Simulation summary

1. magnesium hafnium nitride MgHfN2 [R-3m]: r²SCAN ionisation energy of a hydrogen-like donor 4.3 meV, donor Bohr radius 41.1 Å, total (electronic + ionic) dielectric constant ε_0 for screening of a point charge 40.7
2. strontium tin oxide Sr4Sn4O11 [P1], H interstitial (H_i): the study of a defect in DD-RSH-CAM (with r2SCAN's lattice and size correction) E_f(H_i⁺) at the VBM (DD-RSH-CAM, relative to H2 gas) -0.62 eV
3. erbium platinum silicide ErPt5Si [P4/mmm]: r²SCAN modulus of rigidity 81 GPa, Young's modulus (Y) 216 GPa
4. yttrium zirconium nitride Y3Zr2N4 [P-3m1], no spin: r²SCAN ΔE_f -1.7 eV/atom
5. palladium sulfide Pd5S2 [C2/c]: r²SCAN incompressibility 133 GPa
6. ilmenite-type TiSnO3 [R-3], carriers: holes: HSE smallest principal hole effective mass (HSE06) 0.38 m0, HSE06-calculated hole mass m_h along the highest-mass direction 0.62 m0, assured valence-band density of states effective mass at the HSE06 level 0.43 m0, N_v*K* for holes (HSE06) 1.0, assured N_v*K* for holes (HSE06) 1.0, smallest HSE06 direct gap between the top two valence bands near the band edge 2.91 eV
7. trigonal Na4Ti5O12, (11-22)-oriented surface: r2SCAN+rVV10 surface formation energy 1.1 J m⁻²
8. intermetallic Li2BaGa3 [Cmcm]: r²SCAN incompressibility 34 GPa
9. ZnGeSbAs [Cc]: r2SCAN+rVV10 calculated bandgap energy 0.4 eV
10. alpha-LiMgP: HSE calculated minimum direct band gap 3.33 eV
11. Cu2HgGeSeS3 [Cm], Mo replacing Cu (MoCu): a hydrogen-like model (on r2SCAN's band mass) (remark: a hydrogen-like estimate) defect donor level below the conduction band edge 0.01 eV
12. intermetallic Cu7Al3 [C2/m]: r²SCAN density 7.13 g/cm3, energy relative to competing phases 25 meV atom⁻¹, cohesive energy 4.00 eV/atom, N(E_F) 0.25 per eV per atom
13. YCuTeSe [P2_1/c]: r2SCAN+rVV10 incompressibility 65 GPa
14. niobium telluride Nb3Te [Pm-3n]: r²SCAN ΔE_f -0.2 eV/atom
15. orthorhombic calcium zirconate: an optimally tuned hybrid with spin-orbit coupling calculated bandgap energy 6.4 eV
16. thorium titanium oxide Th2TiO6 [P2_12_12_1]: r2SCAN+U modulus of rigidity 65 GPa, Young's modulus (Y) 171 GPa
17. sodium gadolinium copper oxide NaGdCu6O8 [Pm-3]: r2SCAN+U modulus of rigidity 56 GPa, Young's modulus (Y) 151 GPa
18. La7Ta8SbO8N16 [P1]: HSE ΔE_f -1.9 eV/atom
19. intermetallic HfMoTc [Imma], (0 1 3)-oriented surface: r²SCAN surface formation energy 2.8 J m⁻²
20. vulcanite CuTe [Pmmn]: r2SCAN+rVV10 modulus of rigidity 16 GPa, Young's modulus (Y) 41 GPa
21. intermetallic PuTl7 [Fm-3m]: r²SCAN (remark: the magnetic order is undecided) max. atomic moment 5.48 μ_B, magnetic polarization J 0.29 T, Fermi-level spin polarization magnitude 38 %, energy by which FM order is favored over the best competing order 1 meV per magnetic atom
22. KCdB3O6 [C2/c]: r²SCAN volume per atom 13 A^3/atom [experiment: volume = 12.95 Å³/atom (298 K, diffraction)]
23. Li3ScCl6 [C2]: r²SCAN volume per atom 21 A^3/atom
24. gold titanium telluride Au3TiTe4 [P-43m], neutral Au vacancy (VAu), Au-rich: r2SCAN+rVV10 ΔE_f 0.7 eV
25. gold indium niobium selenide Au3In20NbSe32 [Cm]: r2SCAN+rVV10 (remark: the magnetic order is undecided) max. atomic moment 1.35 μ_B, magnetic polarization J 0.00 T, Fermi-level spin polarization magnitude 0.00 %, energy by which FM order is favored over the best competing order -3 meV per magnetic atom
26. yttrium silicide Y5Si6 [Cmmm], (1 3 1)-oriented surface: r²SCAN surface formation energy 1.1 J m⁻²
27. tantalum niobium carbide TaNb2C2 [R-3m], (0001)-oriented surface: r²SCAN surface formation energy 2.5 J m⁻²
28. tetragonal strontium molybdate: r2SCAN (on a learned potential's structures, which DFT didn't relax again where its forces were small, with any size correction from that potential's own relaxations) hydrogen interstitial migration energy along the most favorable pathway 0.363 eV
29. Zn2GaAsN4 [I-4]: HSE06 with spin-orbit coupling where it matters, at 300 K electron density-of-states effective mass (HSE06) 0.22 m0
30. Mg4Te3S [Pmm2]: derived from HSE06, and from the study of doping limits (r2SCAN+rVV10, against HSE06's band edges) width of the Fermi-level window between the doping limits 2.99 eV
31. V24Mo24C24Se [P31m], no spin: r²SCAN density 7.57 g/cm3, cohesive energy 6.24 eV/atom, N(E_F) 0.509 per eV per atom
32. Hf2Ta2C3 [C2/m], interstitial He: r²SCAN binding energy of a single interstitial He atom -3.36 eV, ΔV on adding one He atom 5.2 Å^3, change in total magnetization of the cell upon insertion of one He atom 0.00 μ_B